Simulation summary

Within GGA-PBEsol, the MgZnO2(10-10) surface [R-3m, rhombohedral] (5.2 Å thick) (remark: doubtful: a label or description may not fit the structure that was computed) is found to have a calculated electronic band gap of 0.66 eV. As measured, MgZnO2 (alloy, P63mc) has a band gap of 4.5 eV (film). The (11-20) surface of ZrTiInN [P-6m2] (6.4 Å film) was studied in GGA-PBE, where its calculated electronic band gap equals 0.00 eV. The (100) surface of BiCuSeO [P4/nmm] (3.9 Å film) was studied in r²SCAN, where its average nearest-neighbor distance equals 2.224 angstrom, its slab thickness between the outermost nuclei equals 2.084 angstrom and its shortest interatomic distance equals 2.098 angstrom. Within GGA-PBE, a vanadium-for-zirconium substitution in AuBe5-type ZrNi5 (1 of 4 replaced) is found to have a maximum spin magnetic moment on a single atom of 0.012 μ_B. A (110) film of gallium nitride (ca. 10 Å thick) was studied in HSE06@PBE, where its E_vac − E_CBM equals 3.85 eV. Within GGA-PBEsol, Sc2AlGaO6 [R3, rhombohedral] (remark: doubtful) is found to have a hole conductivity effective mass (directional harmonic mean) of 1.074 mₑ. the Y2Ni2Al(100) surface [Immm, orthorhombic] (4.1 Å thick) was studied in AM05, where its surface energy per unit area equals 1.62 J/m². Within PBE+D3(BJ), a selenium-for-tellurium substitution (site 4 of 5) in Zr3STe5 [P3m1, trigonal] (1 of 20 replaced) is found to have a substitution energy of -0.65 eV. Within PET-MAD-S 1.6 (machine-learned potential), Pt3Se5S [R3, rhombohedral] (remark: doubtful: it includes the strain energy of another functional's geometry) is found to have a heat of formation of -0.43 eV per atom. A neutral strontium interstitial in Ba3SrS4 [Pm-3m, cubic] (32 atoms/cell) was studied in GGA-PBEsol (remark: doubtful: the moment doesn't fit the electron count, so bands are partly filled on this k-mesh), where its total magnetic moment per cell equals 0.958 μ_B and its maximum spin magnetic moment on a single atom equals 0.070 μ_B. Within GGA-PBE, a neutral phosphorus interstitial in silver diphosphide [P21/c, monoclinic] (24 atoms/cell) is found to have a largest atomic shift in the host crystal of 1.522 angstrom. Within GGA-PBEsol, a neutral interstitial carbon atom in Nb2MoN3 [Cmcm, orthorhombic] (36 atoms/cell) is found to have a D(E) averaged from about 0.4 eV below to about 0.4 eV above EF of 0.318 states/eV per atom.